In experiments on ScNiSi (Pnma), the volume is 14.81 Å³/atom (diffraction). Calculations on ScNiSi in Imma with r2SCAN yield a volume of 14 Å³ per atom.

With r2SCAN+SOC, we obtain for Pt6NbAl8 in P-31m (far configuration) (remark: doubtful: it includes the strain energy of another functional's geometry) an interaction energy of the pair (negative for attraction) of -0.131 eV.

Calculations on CaRh2Al2 in P4/mbm with WC (remark: doubtful: it includes the strain energy of another functional's geometry) yield a formation energy of -0.8 eV per atom.

With PET-OMat-S (machine-learned potential), we obtain for the (100) surface of CaRu2CP in Cmcm (7.5-Å-thick slab) a surface energy of 1.6 J/m².

Calculations on antimony-site bismuth (Bi_{Sb}) (next to 2 Nb and 8 Ti) in Ti8Nb2CrSb5 in C2 (sublattice concentration 1/10) with PBEsol yield a density of states within about 0.4 eV of the Fermi level of 0.890 states/eV per atom.

Calculations on lanthanum-site hafnium (Hf_{La}) (16-fold site) in La3Ir7Pt2 in C2/m (sublattice concentration 1/9) with PBEsol yield a density of states within about 0.4 eV of the Fermi level of 0.784 states/eV per atom.

Calculations on gallium-site aluminum (Al_{Ga}) in BiGaTeO6 in P312 (sublattice concentration 1/6) with r2SCAN+D3(BJ) yield a substitution energy of -3.1 eV.

Calculations on Ti6NiAg3Al2 in I4mm with MACE-MPA-0 (machine-learned potential) yield a transverse speed of sound in a polycrystal of 2.713 km/s and an elastic Debye temperature of 358.3 K.

With MACE-MPA-0 (machine-learned potential), we obtain for gold-site molybdenum (Mo_{Au}) in A15 V3Au (sublattice concentration 1/8) a substitution energy of 0.2 eV.

Calculations on Cu substituting for In (4-fold site) in Pt3In7 in Im-3m (1 in 28) with r2SCAN+SOC (remark: doubtful: it includes the strain energy of another functional's geometry) yield a substitution energy of 1.4 eV.

Calculations on In4SbTe3 in I4/mmm with SOGGA (remark: doubtful: it includes the strain energy of another functional's geometry) yield a formation energy of -0.2 eV per atom.

With mBEEF, we obtain for a neutral Si-on-Cd antisite (site 1 of 2) in Cd4GeSiO8 in P2/m (28-atom cell, from the pure elements) (remark: doubtful: it includes the strain energy of another functional's geometry) a formation energy of 0.4 eV.

With HSE06, we obtain for magnesium-site indium (In_{Mg}) in MgVO3 in Cmcm (sublattice concentration 1/6) a theoretical widest gap near the Fermi level of 2.272 eV, a theoretical gap between filled and empty levels of 0.953 eV, a net spin moment of the cell of 7 μB and a largest spin moment on one atom of 0.936 μB.

Calculations on Ag3GaBi3S8 in R-3m with v2-sregTM yield a density of states within about 0.4 eV of the Fermi level of 0.291 states/eV per atom.

Calculations on the (001) surface of Hg3ZrSe2Br6 in P2_1/c (20.3-Å-thick slab) with HSE06 yield a theoretical smallest direct gap of 2.340 eV.

With MACE-MPA-0 (machine-learned potential), we obtain for indium-site lead (Pb_{In}) in InAsO4 in Cmcm (sublattice concentration 1/8) a substitution energy of 1.8 eV.

With PBEsol, we obtain for the (100) surface of La2GeS5 in Pbam (7.7-Å-thick slab) a surface energy of 0.5 J/m².

With HSE06, we obtain for a neutral gallium antisite on the aluminum site (Ga_{Al}) (site 2 of 2) in ordered Ga0.5Al0.5Sb in C222 (24-site supercell) a theoretical widest gap near the Fermi level of 1.232 eV and a theoretical gap between filled and empty levels of 1.232 eV.

With optB88-vdW, we obtain for Te substituting for Se in 2H-NbSe2 in P63/mmc (1 in 16) (remark: doubtful: it includes the strain energy of another functional's geometry) a substitution energy of 0.7 eV.

With MS-PBEl, we obtain for the (10-10) surface of La2Fe3 in P-3m1 (10.5-Å-thick slab) a density of states within about 0.2 eV of the Fermi level of 0.788 states/eV per atom, a spin polarisation near the Fermi level of 19.30 % and a largest spin moment on one atom of 2.103 μB.

Calculations on the (11-20) surface of ordered AlP0.5As0.25Sb0.25 in P3m1 (10.0-Å-thick slab) with r2SCAN+rVV10 yield a surface energy of 0.8 J/m².

With r2SCAN+SOC, we obtain for Cd substituting for Zn (next to 1 Ni and 2 Zn) in La2NiZn3 in Pmm2 (1 in 12) a density of states within about 0.4 eV of the Fermi level of 0.783 states/eV per atom.

Calculations on Fr3KBr2Cl2 in Cmmm with MS0 (remark: doubtful) yield a hole mass (harmonic mean over directions) of 1.367 m_e.

With PBEsol, we obtain for the (110) surface of Co5Pd in P4/mmm (7.2-Å-thick slab) a density of states within about 0.2 eV of the Fermi level of 1.226 states/eV per atom and a largest spin moment on one atom of 1.912 μB.

With MACE-MPA-0 (machine-learned potential), we obtain for FeNb2O6 in C2/m a bulk modulus of 97 GPa.

With r2SCAN+SOC, we obtain for the (11-20) surface of Ag2PdSn in P-6m2 (7.5 Å film) a work function of 4.4 eV.

Calculations on the (11-20) surface of Mg2NiSi in P6_3/mmc (8.2-Å-thick slab) with HSE06 yield a theoretical band gap of 0.0 eV.

Calculations on the (001) surface of MgCo4Sn6 in I-42m (4.7-Å-thick slab) with PBEsol (remark: doubtful) yield a density of states within about 0.2 eV of the Fermi level of 1.340 states/eV per atom.

Calculations on CsAgTeCl6 in P312 with HISS (remark: doubtful) yield an electron effective mass of 1.58 electron masses.

In the lab, GaSe (phase not stated) shows an ionisation energy of 5.4 eV. With r2SCAN+D3(BJ), we obtain for a two-dimensional crystal of GaSe in C2/m (2-layer slab) an ionization energy of 5.7 eV.

Calculations on the (100) surface of ordered In0.8Ga0.2P0.4As0.6 in C2 (14.0-Å-thick slab) with HSE06 yield an ionization energy of 4.8 eV.

Calculations on Zn2In3MnS8 in R-3m with PET-OMat-S (machine-learned potential) yield a volume of 21 Å³ per atom.